Simulation summary

| Compound | Space group | Case | experiment | Method | Atomic volume [Å³ per atom] |
|---|---|---|---|---|---|
| bismuth monotelluride | P-3m1 | - | volume = 33.94 Å³/atom (diffraction) | PBE+D3(BJ) | 33.7 |
| Ge5Si9 | C2 | biaxial ε_∥ = +1.6%, (001) plane | - | GFN1-xTB (tight binding) | 23.2 |
| PdTe2 | Pa-3 | - | PdTe2 (P-3m1): volume = 23.90 Å³/atom (113 K, diffraction) | PBEsol | 23.6 |
| Ca2ZrSnO6 | P4/mmm | - | - | MACE-MPA-0 (machine-learned potential) | 13.9 |
| Nb2Fe21C6 | Fm-3m | - | - | PBE | 10.1 |
| InGa2BP4 | P3m1 | 20% unlike-species pairs, P3m1 ordering | - | PET-MAD-S 1.6 (machine-learned potential) | 19.3 |
| Ga5AlP6 | P3m1 | biaxial ε_∥ = -0.5%, (0001) plane | - | PET-OMat-S (machine-learned potential) | 20.7 |
| ordered Ge0.25Si0.75O2 | P312 | 38% unlike-species pairs, P312 ordering | - | MACE-MPA-0 (machine-learned potential) | 16.8 |